First-principles data

Task: estimate the r2SCAN result for MnMg₂BN₃ [P4/mmm].
Answer: magnetic moment 0.00 μB per atom

Q: What does r2SCAN give for ThPb [P6322]?
A: The volume is 31.8 Å³ per atom.
When ThPb (I41/amd) is measured, the volume is 29.15 Å³/atom (diffraction).

Q: What does a test of r²SCAN+U's magnetic order (no splitting calculated) give for CoTeO₄ [P2₁/c]?
A: The mean altermagnetic splitting in HSE06 is 0.000 eV.

Task: estimate the HSEsol result for MgIn2Te4 [I-4].
Answer: volume 34.6 Å³ per atom

Q: What does r2SCAN give for RuCrV₂P₄ [Cmce]?
A: The volume is 13.8 Å³ per atom.

Task: estimate the r2SCAN result for Os₃Sc₂Si [P6₃/mmc].
Answer: density 11.89 g/cm³, energy above competing phases 106 meV/atom, cohesive energy 6.73 eV/atom and states at Fermi level 0.74 per eV per atom

Task: estimate the r²SCAN linear response, Monte Carlo result for CsFeO2 [P212121] (transition: Néel).
Answer: Néel temperature by linear response 1054 K

Q: What does r2SCAN give for BaZrO₃ (barium zirconium oxide) [Pnma]?
A: The density is 5.88 g/cm³ and the cohesive energy is 6.68 eV/atom.
When BaZrO3 (cubic, Pm-3m) is measured, the density is 6.26 g/cm³ (theoretical density).

Task: estimate the HSE06 result for KCaBiI6 [R3].
Answer: calculated least direct gap 3.40 eV

Q: What does HSEsol give for CdInAlTe4 [I-4]?
A: The magnetic moment is 0.00 μB per atom.

Q: What does r2SCAN give for K₂PbCl₆ (potassium hexachloroplumbate(IV)) [P2₁/c]?
A: The electronic permittivity by r2SCAN is 2.88.

Q: What does r²SCAN+U give for Co₂LiTeO₆ [Fdd2]?
A: The formation energy is -1.38 eV per atom.

Task: estimate the PBE result for CrMnSbO₆ [P312].
Answer: magnetic moment 0.00 μB per atom

Q: What does r2SCAN give for ThNF (thorium nitride fluoride) [R-3m]?
A: The formation energy is -3.03 eV per atom.

Q: What does HSE06 give for NaAg(NO₂)₂ (sodium silver nitrite) [Fdd2]?
A: The calculated band gap is 3.79 eV.

Q: What does r²SCAN+rVV10 give for Cu₄Fe₂BaAs₂ [P4/mmm]?
A: The density is 7.24 g/cm³, the cohesive energy is 4.10 eV/atom and the states at Fermi level is 0.417 per eV per atom.